compound, space group, system, experimental value, theory, atomic volume [A^3/atom]
YAlN2, C2/m, -, -, LDA, 13.4
TaCo2Cu, Immm, -, -, HSE06, 12.1
Zr6GaSb, Pm-3, -, -, r²SCAN, 21.5
Ag2BiGaTe4, I-4, -, -, HSE06, 34.7
K2BaS2, I4/mmm, -, -, r²SCAN, 29.9
BaCa3Sn8, R32, -, -, PET-MAD-S 1.6 (machine-learned potential), 33.5
V6Mo3Mn2Cr, Cmmm, -, -, HISS, 12.8
HfGeS4, I41/a, -, -, r²SCAN, 19.4
HfZrTiTe5S, P1, -, -, r²SCAN+D3(BJ), 28.7
zinc-blende CdSe, F-43m, -2.4% uniaxial strain along [111], unstrained CdSe (P63mc): volume 28.05 Å³/atom (diffraction), PET-OMat-S (machine-learned potential), 29.6
BaSrAg2P2, P-3m1, -, -, PBEsol, 23.7
B3AlP3As, Amm2, -, -, SevenNet-0 (machine-learned potential), 13.8
Hf2BiN, P6_3/mmc, -, -, PBEsol, 17.2
Sb2InGaS6, R3, -, -, WC, 23.2
MgZn3Se3Te, Amm2, -3% equibiaxial strain in (001), -, PET-OMAD-S (machine-learned potential), 24.1
Sc3AuIn2Al3, P-62m, -, -, TM, 19.5
LaFe2SbAs, Cmcm, -, -, PET-OMat-S (machine-learned potential), 18.9
RaCd2Sb2, P-3m1, at a pressure of 6 GPa, -, HSE06, 30.2
half-Heusler YPdSb, -, -, -, r²SCAN+SOC, 23.7
SnSiO4, Cmmm, +3% equibiaxial strain in (010), -, PBEsol, 10.5
HgZnSn2Sb4, I-4, at 4.5 GPa, -, PET-OMat-S (machine-learned potential), 31.5
Li4ZnN2, R-3m, -, -, AM05, 10.4
Sc3VO4Br4, Fmm2, at a pressure of 1.5 GPa, -, HSE06+D3(BJ), 18.4
RhPdO2, R-3m, -, -, vdW-DF-cx, 12.0